BeCO3 [I-4]
functional: r2SCAN
calculated band gap: 6.5 eV

NiMnCl6 [R-3]
functional: r²SCAN+rVV10
volume: 20 Å³ per atom

MnRb$_{2}$O$_{3}$ [C2/c, monoclinic], double counting: following, kelvin: 600
functional: PBEsol+DMFT at 600 K with no U on the anions, paramagnetic
paramagnet's gap by DMFT: 1.3 eV
paramagnet's largest lasting local moment along one axis by DMFT: 2.8 μB
largest instantaneous local moment along one axis by DMFT: 3.08 μB

Ir$_{2}$SrO$_{6}$ [P2$_{1}$/m, monoclinic]
functional: PBE
magnetic moment: 0.0 μB per atom

sodium tetrahydroaluminate (NaAlH$_{4}$) [P3$_{1}$21, trigonal]
functional: PBE
volume: 18 Å³ per atom
experiment: NaAlH4 (I41/a): volume 11.92 Å³/atom (diffraction)

Sc$_{3}$AsS$_{3}$ [Pc, monoclinic]
functional: r2SCAN
bulk modulus: 67 GPa

NiBa$_{2}$H$_{6}$ [Cmce, orthorhombic]
functional: DD-r²SCANH with spin-orbit coupling
excess of the least direct gap over the band gap by DD-r2SCANH: 0.00 eV

NaBaNiH3 [P63/mmc]
functional: HSE06
calculated least direct gap: 2.40 eV

Co$_{3}$Fe$_{2}$Y [R3m, rhombohedral]
functional: r2SCAN
magnetic moment: 1.7 μB per atom

Co₂ZnCs₂S₄ [P4₂/nnm, #134]
functional: r2SCAN
largest altermagnetic splitting: 0.35 eV
mean altermagnetic splitting: 0.057 eV
lead of the best altermagnetic order over the best other: 0.0 meV per magnetic atom

Rb3TaSe5 [P63/m]
functional: r²SCAN+rVV10
formation energy: -1.1 eV per atom

Y$_{4}$Ba$_{3}$O$_{9}$ [R32, rhombohedral]
functional: r2SCAN
magnetic moment: 0.0 μB per atom